Calculated properties

revTPSS gives InGaAlSb₃ (No. 156) a ΔH_f of -0.05 eV atom⁻¹. PBE predicts that β-Ge₃N₄ (No. 176) (under uniaxial strain of +2.25% in the [11̄00] direction) (remark: doubtful) has a harmonic mean of the directional hole effective masses of 5.491 m_e. r2SCAN+rVV10 predicts that a sheet of Sn3GeTe4 (remark: doubtful) has an E_vac − E_VBM of 4.29 eV. PBE gives cubic perovskite KMgF₃ ((001) plane strained biaxially by +3.6%) an ε_s of 8.8. Measurements on unstrained KMgF3 (Pm-3m) find a static permittivity of 5.39 (single crystal, infrared reflectivity at room temperature). PBE predicts that CoNiSi2 (Pmn21) has a calculated density of 6.027 g/cm³, a mean distance to the closest neighbouring atom of 2.279 Å, an a of 3.172 Å, a cell parameter along the b axis of 5.210 Å, a lattice constant c of 5.794 Å and an average Ni-site bond length (10 nearest neighbors) of 2.491 Å. PET-MAD-S 1.6 (machine-learned potential) predicts that CdHgSSe (R3m) (at 1 GPa) has a cell volume per atom of 27.0 Å³/atom. LDA predicts that 1T-SnSe₂ has a lowest zone-centre optic mode frequency (negative when imaginary) of 132.8 cm-1. r2SCAN gives Fe₂PtPd (No. 123) ((100) plane strained biaxially by -3%) a calculated E_g of 0.00 eV.